Calculated properties

compound & space group & system & measured & theory & mean atomic volume [Å³/atom] \\
\hline
CsCl-type LaAg & Pm-3m & - & volume 26.58 Å³/atom (diffraction) & optB88-vdW & 28 \\
Sn & Pm-3m & - & Sn (I41/amd): volume 27.06 Å³/atom (298 K, diffraction) & revTPSS & 28 \\
Cd4SSe2Te & Pm & -1.5% uniaxial strain along [010] & - & PBE & 30 \\
tetragonal Fe$_{6}$CoPt & P4/mmm & +2% biaxial strain parallel to (001) & - & EAM (force field) & 12 \\
trigonal Co$_{3}$ZnSi$_{5}$ & P3m1 & +3.6% biaxial strain parallel to (0001) & - & GFN1-xTB (tight binding) & 14 \\
rhombohedral Zn$_{2}$Ge$_{2}$C$_{3}$ & R3m & - & - & SevenNet-l3i5 (machine-learned potential) & 13 \\
B2 ScAl & Pm$\bar{3}$m & +2.4% biaxial strain parallel to (001) & - & PBE & 20 \\
monoclinic VNbSi$_{4}$ & C2/m & - & - & SevenNet-0 (machine-learned potential) & 14 \\